HgO (space group P3221) was studied in r²SCAN+D4, where its calculated smallest direct gap equals 1.81 eV. PdSiTe2 (space group I-42d) was studied in HSE06+D3, where its calculated smallest direct gap equals 0.42 eV, its calculated band gap in the presence of spin-orbit coupling equals 0.30 eV, its D_calc equals 6.27 g/cc and its E_hull (compound itself excluded from the hull) equals 312 meV per atom. Within HSE06, Ga2Sr2O5 (space group No. 46) is found to have a calculated smallest direct gap of 3.46 eV, a D_calc of 5.50 g/cc and an E_hull (compound itself excluded from the hull) of 45 meV per atom. Ca3GeSe4 (space group No. 166) was studied in HSE06, where its calculated smallest direct gap equals 2.27 eV. Within HSE06, V4KO10F (space group No. 36) is found to have a calculated smallest direct gap of 3.02 eV. Sr3BaSi2O8 (space group No. 2) was studied in HSE06, where its calculated smallest direct gap equals 6.39 eV. As2Se2S (space group R-3m) was studied in HSE06+D3, where its calculated smallest direct gap equals 0.66 eV, its calculated band gap in the presence of spin-orbit coupling equals 0.57 eV, its D_calc equals 5.44 g/cc and its E_hull (compound itself excluded from the hull) equals 32 meV per atom. When As2Se2S (amorphous) is measured, the optical gap is 1.62 eV (298 K, photon energy where absorption coefficient is about 8 cm-1, optical transmission). Within HSE06, ScSiTe3 (space group No. 148) is found to have a calculated smallest direct gap of 1.80 eV, a D_calc of 4.56 g/cc and an E_hull (compound itself excluded from the hull) of -35 meV per atom. Zn4B6O13 (space group No. 217) was studied in HSE06, where its calculated smallest direct gap equals 5.64 eV. Experimentally, it has a band gap of 5.82 eV (powder, absorption spectroscopy). calcium peroxide (space group No. 139) was studied in r²SCANh, where its calculated smallest direct gap equals 4.62 eV, its D_calc equals 3.35 g/cc and its E_hull (compound itself excluded from the hull) equals 85 meV per atom. As measured, it has a density of 3.23 g/cm³. Be2La3P4N11 (space group No. 100) was studied in HSE06, where its calculated smallest direct gap equals 3.93 eV. Within HSE06+D3, C5H8ON2F4 (space group C2/c) is found to have a calculated smallest direct gap of 6.77 eV, a D_calc of 1.67 g/cc and an E_hull (compound itself excluded from the hull) of 727 meV per atom. Within HSE06, Hf2YbSrO6 (space group No. 31) is found to have a calculated smallest direct gap of 2.27 eV and a calculated band gap in the presence of spin-orbit coupling of 1.63 eV. CaGe3Se4 (space group No. 6) was studied in B3LYP, where its calculated smallest direct gap equals 1.87 eV and its D_calc equals 4.45 g/cc. Within HSE06, DyNaF4 (space group No. 143) (remark: 4f levels left out) is found to have a calculated smallest direct gap of 9.72 eV. Sm2O2Te (space group No. 139) was studied in HSE06 (remark: 4f levels left out), where its calculated smallest direct gap equals 2.98 eV and its calculated band gap in the presence of spin-orbit coupling equals 2.02 eV.